First-principles data

We ran GGA-PBEsol on hafnium(IV) oxide in Pca21 (ε_biax = -2% in the (001) plane) and found that its average volume per atom is 10.7 A^3/atom. Measurements on unstrained HfO2 (P21/c) find a volume of 11.53 Å³/atom (diffraction). When AuTi4SiC2 in P-6m2 is calculated with HISS, the average volume per atom is 13.0 A^3/atom. We ran GGA-PBEsol on Ta2W3V4 in P-3m1 and found that its average volume per atom is 14.8 A^3/atom. When TiW2 in Cmmm is calculated with r²SCAN+D3(BJ), the average volume per atom is 15.6 A^3/atom.